[r2SCANh] calcium yttrium zinc sulfide CaY₁₆Zn₇S₃₂ (space group P4̄3m): volume = 24 Å³/atom
[r2SCAN+rVV10] Ba3SiO (space group Pnma): volume = 30 Å³/atom
[DFT (r2SCAN)] Ni-Cd compound NiCd (space group Fd3̄m): shear modulus = 42 GPa, Young's modulus = 110 GPa
[DFT (r2SCAN)] calcium cobalt silicide CaCo₂Si₃ (space group I4/mmm): bulk modulus = 125 GPa
[DFT (r2SCAN)] hafnium niobium carbide HfNb₅C₆ (space group C2/m), (101̄) facet: surface energy = 1.6 J/m2
[DFT (r2SCAN)] magnesium scandium sulfide MgSc₆S₈ (space group P1̄): formation energy = -2.1 eV/atom
[DD-r2SCANH with spin-orbit coupling] LaYSiO₄(CN₂) (space group P2₁/c): calculated band gap = 6.4 eV
[the study of doping limits (r2SCAN, against HSE06's band edges)] Heusler Ru₂TiSn (space group Fm3̄m): n-type doping limit below the conduction-band bottom = 0.20 eV, p-type doping limit above the valence-band top = -1.80 eV
[r2SCAN+rVV10] cubic perovskite PbTiO₃: density = 8.33 g/cm³, energy above competing phases = 19 meV/atom, cohesive energy = 5.90 eV/atom; vs measured: PbTiO3 (macedonite, tetragonal, P4mm): density = 7.82 g/cm³ (natural mineral)
[DFT (r2SCAN)] BaBiO(BO3) (space group Pnma): formation energy = -2.4 eV/atom
[an estimate of Ce³⁺'s light (PBEsol ΔSCF and a learned potential's force constants, scaled to measurement)] GdTaO4 (space group P2/c): estimated energy of Ce³⁺'s 5d-4f emission = 2.84 eV
[DFT (r2SCAN)] platinum titanium nitride PtTi₃N₂ (space group P6₃/mmc), (101̄0) facet: adsorption energy of whole H2O in r2SCAN = -0.88 eV
[DFT (r2SCAN)] zirconium aluminum antimonide Zr₁₀Al₃Sb₃ (space group P6̄2m): mean energy of a set of vacancies = 2.33 eV
[DFT (r2SCAN)] Ni-Pt compound Ni₃Pt₄ (space group I4/mmm), (001) facet: surface energy = 1.8 J/m2
[the study of adsorption in HSE06+D4 (starting from r2SCAN's structures)] calcium boride CaB₄ (space group Pnma), (101) facet: adsorption energy of O by HSE06+D4 = -2.59 eV, adsorption energy of S by HSE06+D4 = -3.38 eV, adsorption energy of O less that of S by HSE06+D4 = 0.789 eV
[DFT (r2SCAN)] D019 WIr₃ (space group P6₃/mmc): formation energy = -0.4 eV/atom
[DFT (r2SCAN)] Ta-Nb compound Ta₆Nb₅ (space group C2/m), (511̄) facet: adsorption energy of whole H2O in r2SCAN = -0.72 eV
[DFT (r2SCAN)] niobium gallium carbide Nb₄Ga₂C (space group F4̄3m), (110) facet: surface energy = 2.4 J/m2
[r2SCANh] strontium magnesium zinc oxide SrMg₁₂Zn₂₃O₃₆ (space group Cm): volume = 12 Å³/atom
[DFT (r2SCAN)] silver aluminum tin selenide AgAlSnSe₄ (space group I4̄), elements: metals: energy of the cheapest swap of two unlike atoms = 0.25 eV
[DFT (r2SCAN)] L12 LuPt₃(110) surface (space group Pm3̄m): work function = 4.4 eV
[DFT (r2SCAN)] chalcopyrite CdSiP₂: density = 3.97 g/cm³, energy above competing phases = -114 meV/atom, cohesive energy = 3.42 eV/atom; vs measured: density = 4 g/cm³ (chalcopyrite)
[DFT (r2SCAN)] La₂B₄O₉ (space group P1̄): formation energy = -3.1 eV/atom
[DFT (r2SCAN)] Fe-Co compound Fe₄Co₅ (space group I4/mmm), (301) facet: work function = 4.9 eV
[r2SCAN+U] strontium molybdenum oxide Sr₂MoO₅ (space group P1): shear modulus = 31 GPa, Young's modulus = 78 GPa
[the study of a defect (r2SCAN, against HSE06's band edges)] Cd₂B₂O₅ (space group P1̄), point defect Cuᵢ: defect's formation energy in mid-gap, under the growth that favours it = 0.90 eV, mid-gap cost of interstitial Cu from its element = 0.90 eV
[HSE06, with the vacuum from r2SCAN+rVV10] CsHg(NO3)Cl2 (space group P63/mmc), (0001) surface: ionisation energy by HSE06 = 7.10 eV, electron affinity by HSE06 = 2.09 eV
[rev-vdW-DF2] tantalum niobium selenide Ta₃NbSe₂ (space group P4mm): volume = 19 Å³/atom
[DFT-LDA] Ba-Ni-Ir compound Ba₂NiIr (space group Amm2): shear modulus = 14 GPa, Young's modulus = 38 GPa
[DFT (r2SCAN)] silver zinc indium sulfide Ag₂ZnIn₂S₅ (space group Cm): volume = 23 Å³/atom
[DFT (r2SCAN)] RbPO₃(001) surface (space group Pnma) (remark: the crystal distorts in a learned potential): semilocal electron affinity = 0.88 eV, semilocal ionisation energy = 6.39 eV
[hybrid DFT (HSE06)] potassium samarium sulfide KSmS₂ (space group R3̄m) (remark: 4f levels left out): calculated band gap = 3.1 eV